Simulation summary

Crystal & Space group & Case & Method & Remark & Result & measured \\
\hline
TiIr₄In₃ & No. 139 & - & r²SCAN & - & ρ 14.77 g/cm3; avg. NN distance rNN 2.760 Å; lattice parameter a 4.261 Å; c-axis length 14.38 Å; avg. NN distance at the Ir site (12 neighbors) 2.863 Å & - \\
Gd3TiO & P-4m2 & - & SevenNet-0 (machine-learned potential) & - & formation energy -1.04 eV per atom & - \\
CuCdAlSe3 & Cm & - & GGA-PBEsol & - & theoretical energy gap 0.19 eV & - \\
MgIn2HfN4 & P2/m & - & r²SCAN & - & energy at which optical absorption first reaches 10 per micrometre 3.219 eV; reflectance at 589 nm 23.94 %; imaginary part of the refractive index at 589 nm 0.000; RI at 193 nm 2.265 & - \\
In3Ga3Sb2As4 & P3m1 & - & GGA-PBEsol & - & formation energy -0.12 eV per atom & - \\
delta-NbN & - & constrained to the HfN lattice & GGA-PBEsol & - & Hill-averaged Poisson ratio 0.303; longitudinal acoustic velocity (polycrystalline average) 6.956 km/s; transverse elastic wave velocity in the polycrystal 3.697 km/s; Debye temperature from elastic constants 547.8 K & unstrained NbN (Fm-3m): Poisson's ratio 0.26 (sound velocity), Debye temperature 363 K (calorimetric, heat capacity); unstrained NbN (hexagonal epsilon-NbN, P63/mmc): longitudinal speed of sound 8.77 km/s (ceramic, 300 K, ultrasonic interferometry), transverse speed of sound 4.91 km/s (ceramic, 300 K, ultrasonic interferometry) \\
In₂Te₂S₃ & No. 12 & - & optB86b-vdW & - & me* 0.16 m0 & - \\
LaRhH₆ & No. 166 & - & GGA-PBEsol & - & me* 0.53 m0 & - \\
VRu₈ & No. 139 & - & MVS & - & mean density of states in a window of roughly ±0.2 eV centred on EF 1.173 states/eV per atom & - \\
NaBe₄As₃ & No. 123 & - & BEEF-vdW & doubtful: the gap is so narrow that the bands may be inverted & orientationally averaged effective hole mass (harmonic average) 0.292 m0 & - \\
KSbF₆ & No. 148 & constrained to the KUF₆ lattice & HISS & - & theoretical minimum direct band gap 9.007 eV; C11 12.35 GPa; C12 11.00 GPa; C13 4.39 GPa; C33 4.23 GPa; C44 5.31 GPa & - \\
Ga₂Te₅ & No. 87 & uniaxial strain ε = +1% along [100] & mBJ & - & theoretical minimum direct band gap 1.548 eV & Ga2Te5 (I4/m): smallest direct gap 1.36 eV (film, optical absorption corrected for scattering) \\
Ti₃IrPd₂Ge₂Si & No. 38 & - & HSE & - & theoretical energy gap 0.00 eV & - \\
PtSbS & No. 198 & - & HSE & - & cell volume per atom 19.9 Å^3/atom & - \\
CaF2-type NiSi₂ & - & ε_biax = +0.75% in the (001) plane & GFN1-xTB (tight binding) & - & lowest zone-center optical phonon frequency (negative if imaginary) 171.6 1/cm & - \\
Nb₂Ti₃V₄ & No. 164 & - & HISS & - & theoretical energy gap 0.00 eV & - \\
PdPtNi₂Si₄ & No. 1 & P1 configuration, 33% heteroatomic pairs & r²SCAN & - & theoretical energy gap 0.00 eV & - \\
C₁₀H₁₈ & No. 14 & under 1 GPa & r2SCAN+D3(BJ) & doubtful: two programs disagree under rVV10 & me* 1.65 m0 & - \\
Ba₂MnO₃ & No. 164 & under 4 GPa & HSE03 & - & highest spin magnetic moment among all atomic sites 4.581 μ_B & - \\
MoNi₃Cu₄ & No. 115 & - & LDA & - & lowest zone-center optical phonon frequency (negative if imaginary) 125.1 1/cm & - \\
Ni₃AgCu₂Sb₂ & No. 160 & - & r²SCAN & - & mean density of states in a window of roughly ±0.2 eV centred on EF 0.505 states/eV per atom & - \\
Cs2IrBr5 & P4/mmm & - & MACE-MPA-0 (machine-learned potential) & - & B0 8 GPa & - \\
MgCoSn2 & Cmcm & - & revTPSS & - & mean density of states in a window of roughly ±0.2 eV centred on EF 0.386 states/eV per atom & - \\
Ba5Sn & P4/mmm & - & PBEsol+D3(BJ) & - & mean density of states in a window of roughly ±0.2 eV centred on EF 1.495 states/eV per atom & - \\
Sr₃Tl & No. 123 & - & vdW-DF3-opt2 & - & theoretical energy gap 0.00 eV & - \\
SrTiO₃ & No. 167 & - & HSE & - & theoretical minimum direct band gap 3.400 eV & SrTiO3 (Pm-3m): smallest direct gap 3.74 eV (photoelectrolysis quantum efficiency) \\
ordered Mg₀.₅Cd₀.₂₅Zn₀.₂₅Te & No. 121 & - & HSE & - & formation energy -0.81 eV per atom & - \\
NiAuSn₄ & No. 123 & - & PBEsol+DMFT & - & maximum dynamically screened moment of a d shell in the paramagnetic state 0.039 μ_B; largest instantaneous d-shell magnetic moment 0.953 μ_B; mass enhancement factor 1.073 & - \\
Cs₃KRb₂O₆ & No. 44 & (001) biaxial strain, ε∥ = +2.4%, ε⊥ = 0 & HSE & - & theoretical minimum direct band gap 3.057 eV; orientationally averaged effective hole mass (harmonic average) 2.485 m0; strain energy per atom 4.248 meV atom⁻¹; average in-plane stress (σxx + σyy)/2 (tensile > 0) 1.250 GPa & - \\
Sr₂AgCuS₂F₂ & No. 115 & - & B1WC & - & energy at which optical absorption first reaches 10 per micrometre 4.016 eV; reflectance at 589 nm 15.55 %; RI at 589 nm 2.302; imaginary part of the refractive index at 589 nm 0.000; RI at 193 nm 2.451; imaginary part of the refractive index at 193 nm 1.488 & - \\
MgTi₃Cu₄ & No. 166 & - & r²SCAN & - & ρ 6.072 g/cm3; avg. NN distance rNN 2.643 Å; lattice parameter a 4.330 Å; c-axis length 21.33 Å; avg. NN distance at the Cu site (14 neighbors) 2.833 Å & - \\
1T-TiTe₂ & No. 164 & ε_biax = -3% in the (112̄0) plane & mBEEF & - & theoretical energy gap 0.00 eV & unstrained TiTe2 (P-3m1): band gap 0 eV (metallic, no gap) \\